When rock-salt SrSe (Fm-3m) is calculated with DD-RSH-CAM with spin-orbit coupling, the theoretical electronic band gap is 3.63 eV. In the lab, SrSe (Fm-3m) shows a band gap of 3.81 eV (NaCl structure, 2 K, indirect, X-Gamma).
We ran r2SCAN meta-GGA on Mg5Ag (I4/mcm) and found that its V/N is 22.4 A^3/atom.
When Zr5Al3C (P6_3/mcm) is calculated with r2SCAN meta-GGA, the V/N is 18.7 A^3/atom.
When SrCu2O3 (Cmmm) is calculated with r2SCAN meta-GGA, the density is 5.51 g/cc, the energy relative to competing phases is 5 meV atom⁻¹ and the atomization energy per atom is 4.56 eV/atom.
When PrCuPtO4 (C2/c) is calculated with DFT (PBE) (remark: 4f levels left out), the theoretical electronic band gap is 0.00 eV.
When BaHgPb (P-6m2) is calculated with r2SCAN meta-GGA, the shear modulus of elasticity is 18 GPa and the E-modulus is 46 GPa.
We ran r2SCAN meta-GGA on MgNi2WN4 (I4/mmm) and found that its density is 8.54 g/cc, its energy relative to competing phases is 272 meV atom⁻¹, its atomization energy per atom is 5.04 eV/atom and its Fermi-level density of states is 0.22 per eV per atom.
We ran r2SCAN meta-GGA on Ca4MnTe5 (R-3m) and found that its theoretical Eg^dir is 2.04 eV.
When CaLa2B2N4 (Immm) is calculated with HSE06 hybrid DFT, the theoretical electronic band gap is 0.00 eV.
We ran DFT (PBE) on C15 YFe2 (Fd-3m) and found that its maximum local magnetic moment is 1.95 μ_B, its volume magnetization μ0M is 0.77 T, its Fermi-level spin polarization magnitude is 1 % and its E(lowest non-FM order) − E(FM) is 85 meV per magnetic atom. Experiment gives it an ordered moment of 1.77 μB (MgCu2 type, for Fe) and a saturation moment per atom of 1 μB (10 K, saturation magnetisation).
We ran r2SCAN meta-GGA on Ta2O3Cl4 (C2/m) and found that its formation enthalpy is -2.29 eV/atom.
We ran r2SCAN+rVV10 on AuInSe2 (Pccm) and found that its area-normalized exfoliation energy is 19.1 meV/Å^2.
We ran HSE06 hybrid DFT on Li2BaSnS4 (I-42m) and found that its theoretical electronic band gap is 3.58 eV. In the lab, it shows a band gap of 3.07 eV (powder).
We ran r2SCAN+rVV10 on Sr2Ag2C12Se3 (P3) and found that its shear modulus of elasticity is 54.1 GPa and its E-modulus is 136 GPa.
When Sr3Al2Si4 (P-62m) is calculated with r2SCAN meta-GGA, the formation enthalpy is -0.43 eV/atom.
When spinel FeCr2S4 (Fd-3m) is calculated with DFT (PBE), the V/N is 17.3 A^3/atom. In experiments on it, the volume is 17.83 Å³/atom (diffraction).